With r²SCAN, we obtain for tetragonal BaPdSn₃ (space group I4mm) a V/N of 27.3 Å3/atom.
With r²SCAN+U, we obtain for a random alloy of Fe0.25Ga1.75O3 (space group R-3c) a V/N of 9.7 Å3/atom.
With r²SCAN+rVV10, we obtain for TiAsS4 (space group P2/m) a V/N of 20.1 Å3/atom.
With r²SCAN+rVV10, we obtain for GaGeCl (space group Cmcm) a V/N of 24.1 Å3/atom.
With r²SCAN+rVV10, we obtain for O1-NiO₂ (space group P3̄m1) a V/N of 9.6 Å3/atom.
With r²SCAN, we obtain for orthorhombic YPtGa (space group Pnma) a V/N of 19.4 Å3/atom.
Calculations on a random solid solution of Mo₀.₂₅Sn₀.₇₅O₂ (space group P4₂/mnm) with r²SCAN+U yield a V/N of 12.0 Å3/atom.
With r²SCAN+rVV10, we obtain for a random solid solution of Cd₀.₈₇₅Zn₀.₁₂₅GeAs₂ (space group I4̄2d) a V/N of 24.6 Å3/atom.
With r²SCAN+U, we obtain for monoclinic SrCrP₂O₇ (space group P2₁/c) a V/N of 12.9 Å3/atom. Measurements on it find a volume of 12.87 Å³/atom (293 K, diffraction).
With r²SCAN+U, we obtain for a random solid solution of LaV₀.₅Sc₀.₅O₃ (space group Pnma) a V/N of 12.8 Å3/atom.
Calculations on orthorhombic FeSb₂ (space group Pnnm) with r²SCAN yield a V/N of 21.1 Å3/atom. Experiment gives it a volume of 20.32 Å³/atom (diffraction).
Calculations on monoclinic Ca₁₁Al₁₄O₃₂ (space group C2) with r²SCAN yield a V/N of 15.1 Å3/atom.
With r²SCAN+U, we obtain for ferrobustamite (Ca₅FeSi₆O₁₈) a V/N of 12.8 Å3/atom.
Calculations on Ag6BiF12 (space group P-1) with r²SCAN yield a V/N of 15.3 Å3/atom.
Calculations on rhombohedral Zr₃Al₄C₆ (space group R3̄m) with r²SCAN yield a V/N of 12.2 Å3/atom. Experiment gives Zr3Al4C6 (R3m) a volume of 11.97 Å³/atom (diffraction).
Calculations on hexagonal YCo₅ (space group P6/mmm) with r²SCAN yield a V/N of 13.8 Å3/atom. Experimentally, it has a volume of 14.06 Å³/atom (diffraction).
With r²SCAN, we obtain for WAs2 (space group C2/m) a V/N of 17.0 Å3/atom.
With r²SCAN+rVV10, we obtain for monoclinic Fe₂RhSe₄ (space group C2/m) a V/N of 19.4 Å3/atom.
With r²SCAN+rVV10, we obtain for trigonal Gd₂GeAt₂ (space group P3̄m1) a V/N of 34.7 Å3/atom.
With r²SCAN+rVV10, we obtain for a random alloy of In0.5Y0.5Te (space group Fm-3m) a V/N of 32.6 Å3/atom.
With r²SCAN, we obtain for rock-salt SnAs a V/N of 23.8 Å3/atom.
With r²SCAN, we obtain for ZrW4O12 (space group I4/mmm) a V/N of 12.4 Å3/atom.
With r²SCAN, we obtain for a random solid solution of Ba₄NbTaO₉ (space group P6₃/m) a V/N of 17.7 Å3/atom.
With r²SCAN+rVV10, we obtain for a random alloy of Mg0.5Mn0.5Se (space group F-43m) a V/N of 25.4 Å3/atom.
Calculations on a random solid solution of BaIr₀.₂₅Rh₀.₇₅In₂ (space group Cmcm) with r²SCAN yield a V/N of 26.2 Å3/atom.
Calculations on a random solid solution of MoS₀.₂₂₉Se₁.₇₇₁ (space group R3m) with r²SCAN+rVV10 yield a V/N of 20.4 Å3/atom.
Calculations on gamma-TeO₂ with r²SCAN yield a V/N of 15.8 Å3/atom. In the lab, TeO2 (P212121) shows a volume of 15.23 Å³/atom (diffraction).
Calculations on a random alloy of CaSn0.875Zr0.125O3 (space group Pnma) with r²SCAN yield a V/N of 12.4 Å3/atom.
With r²SCAN, we obtain for a random solid solution of Ir₀.₅Pd₀.₅Ge (space group Pnma) a V/N of 15.8 Å3/atom.
With r²SCAN+rVV10, we obtain for hexagonal BaAuAs (space group P6₃/mmc) a V/N of 27.0 Å3/atom.
Calculations on a random alloy of V0.233Nb0.767B (space group Cmcm) with r²SCAN yield a V/N of 10.9 Å3/atom.
With r²SCAN+U+rVV10, we obtain for Tl2CoBr2F2 (space group C2/m) a V/N of 22.9 Å3/atom.